DFT results

| Crystal | Space group | Case | Functional | Volume [Å³ per atom] | lab value |
|---|---|---|---|---|---|
| orthorhombic La$_3$NiN | Cmcm | - | DFT-r2SCAN | 23.8 | - |
| orthorhombic cesium strontium chloride (CsSrCl$_3$) | Pnma | - | r2SCAN+rVV10 | 34.7 | - |
| La1 N2 Sc1 | R-3m, No. 166 | - | DFT-r2SCAN | 14.8 | - |
| BiCuHgSe3 | Pc | - | r2SCAN+rVV10 | 25.0 | - |
| SbIO2F4 | P-1 | - | r2SCAN+D4 | 17.5 | - |
| full-Heusler Ba$_2$AuSb | - | - | DFT-HSE06 | 35.5 | - |
| trigonal CuAl$_2$Se$_3$Br$_2$ | P$\bar{3}$m1 | - | r2SCAN+rVV10 | 25.5 | - |
| Ti2PtH2 | I4/mmm | - | DFT-r2SCAN | 10.4 | - |
| monoclinic VO$_2$(ClO$_2$) | P2$_1$ | - | r2SCAN+rVV10 | 13.2 | - |
| wolframite-type magnesium molybdate | - | - | r2SCAN+rVV10 | 10.8 | MgMoO4 (C2/m): volume = 13.23 Å³/atom (293 K, diffraction) |
| tetragonal NaTl$_2$CuI$_4$ | I$\bar{4}$2m | spin polarisation off | r2SCAN+rVV10 | 33.1 | - |
| orthorhombic CeZr$_2$O$_6$ | Pca2$_1$ | - | DFT-r2SCAN | 12.2 | - |